r2SCAN meta-GGA predicts that orthorhombic LaMgNiN3 [Pmmn] has a volume per atom of 13.6 Å³/atom. r2SCAN meta-GGA predicts that Fe3Rh4Ga [P42/mmc] has a volume per atom of 13.4 Å³/atom. r2SCAN meta-GGA gives trigonal NiAuB [P-3m1] a volume per atom of 11.9 Å³/atom. DFT (PBEsol) predicts that B20 cobalt monosilicide [P213] has a volume per atom of 10.5 Å³/atom. r2SCAN+rVV10 predicts that orthorhombic NaCuTe [Pnma] has a volume per atom of 24.1 Å³/atom. Experiment gives NaCuTe (P4/nmm) a volume of 22.73 Å³/atom (diffraction). r2SCAN+rVV10 predicts that orthorhombic BiPtGaSe4 [Pnma] (without spin polarization) has a volume per atom of 25.6 Å³/atom. r2SCAN meta-GGA gives Zn3InAlN4 [Pca21] a volume per atom of 12.2 Å³/atom. DFT (PBEsol) predicts that trigonal YHfRuO6 [P-31c] has a volume per atom of 12.7 Å³/atom. r2SCAN+rVV10 gives triclinic Bi2S5 [P-1] a volume per atom of 25.5 Å³/atom. r2SCAN meta-GGA predicts that rhombohedral YZn2MoO6 [R-3m] has a volume per atom of 11.8 Å³/atom. r2SCAN+rVV10 gives trigonal InNbTe3 [P3] a volume per atom of 31.4 Å³/atom. r2SCAN+rVV10 predicts that triclinic Mg3O2(SeO3) [P-1] has a volume per atom of 10.4 Å³/atom. r2SCAN meta-GGA predicts that In4AlN5 [Pna21] has a volume per atom of 14.4 Å³/atom. r2SCAN meta-GGA gives rhombohedral KNdTc2O6 [R32] a volume per atom of 12.2 Å³/atom. r2SCAN+rVV10 predicts that HfGeAs2 [Cmc21] has a volume per atom of 21.0 Å³/atom. r2SCAN meta-GGA gives trigonal MgSi5 [P3] a volume per atom of 20.5 Å³/atom. B3LYP gives monoclinic zinc tungstate a volume per atom of 11.4 Å³/atom. In the lab, it shows a volume of 11.07 Å³/atom (293 K, diffraction). r2SCAN meta-GGA predicts that tetragonal CoIr [P4/mmm] has a volume per atom of 12.6 Å³/atom. vdW-DF3-opt2 predicts that trigonal Sb2Te3 (antimony(III) telluride) [P-3m1] has a volume per atom of 33.2 Å³/atom. As measured, Sb2Te3 (R-3m) has a volume of 31.97 Å³/atom (302 K, diffraction). r2SCAN+U predicts that orthorhombic YFeSc2O6 [Ibca] has a volume per atom of 12.3 Å³/atom. r2SCAN meta-GGA predicts that TaPt2 [Cmcm] has a volume per atom of 15.8 Å³/atom. r2SCAN+rVV10 gives monoclinic BaGeO2(SO4) [P21] a volume per atom of 13.6 Å³/atom. r2SCAN meta-GGA gives tetragonal SiO2 (silicon dioxide) [I4/m] a volume per atom of 9.4 Å³/atom. Experimentally, SiO2 (P3121) has a volume of 12.56 Å³/atom (diffraction). r2SCAN+rVV10 gives monoclinic WOI2 [C2/m] a volume per atom of 25.1 Å³/atom.